Simulation summary

SrTiNi2Sb2 (R3m) | vdW-DF-cx | near-Fermi-level density of states (DOS, window half-width ≈ 0.4 eV) 0.309 states/eV per atom
L10 FeNi (P4/mmm) | DFT (LDA) | near-Fermi-level density of states (DOS, window half-width ≈ 0.4 eV) 0.972 states/eV per atom | degree of spin polarisation around E_F -14.76 % | highest spin magnetic moment among all atomic sites 2.405 μB [measured: FeNi (alloy, Fm-3m): ordered moment = 2.6 μB (for Fe, neutron diffuse scattering)]
Fe9Co7 (Pm-3m) | DFT-PBEsol | near-Fermi-level density of states (DOS, window half-width ≈ 0.4 eV) 0.682 states/eV per atom | degree of spin polarisation around E_F -37.09 % | highest spin magnetic moment among all atomic sites 2.726 μB
Ti2NbTa2C5 (C2/m) | DFT-r2SCAN | near-Fermi-level density of states (DOS, window half-width ≈ 0.4 eV) 0.301 states/eV per atom
Pd5Pt3GeSi7 (Pm) | SCAN | near-Fermi-level density of states (DOS, window half-width ≈ 0.4 eV) 0.262 states/eV per atom
AgAl (R-3m) | DFT-PBE (remark: doubtful) | near-Fermi-level density of states (DOS, window half-width ≈ 0.4 eV) 0.349 states/eV per atom
WC-type NbN, neutral native N interstitial (N_i), simulation box of 54 atoms | DFT-PBE | near-Fermi-level density of states (DOS, window half-width ≈ 0.4 eV) 0.154 states/eV per atom
Ta3W2Cr3N4 (P4mm), C dopant on a N site (C_N) (next to 5 Ta and 1 W), 25% C substitution | DFT (LDA) | near-Fermi-level density of states (DOS, window half-width ≈ 0.4 eV) 0.410 states/eV per atom
TiSe2, sheet | DFT-PBE | near-Fermi-level density of states (DOS, window half-width ≈ 0.4 eV) 0.275 states/eV per atom
CsCl-type ScAl, W dopant on a Sc site (W_Sc), 1/16 substitution | DFT-r2SCAN | near-Fermi-level density of states (DOS, window half-width ≈ 0.4 eV) 0.619 states/eV per atom
Co3PtGeSi3 (R3), neutral Co-on-Pt antisite defect (Co_Pt), simulation box of 32 atoms | optB86b-vdW | near-Fermi-level density of states (DOS, window half-width ≈ 0.4 eV) 0.394 states/eV per atom
Al2NP (R-3m) | PBE+D3(BJ) | near-Fermi-level density of states (DOS, window half-width ≈ 0.4 eV) 0.187 states/eV per atom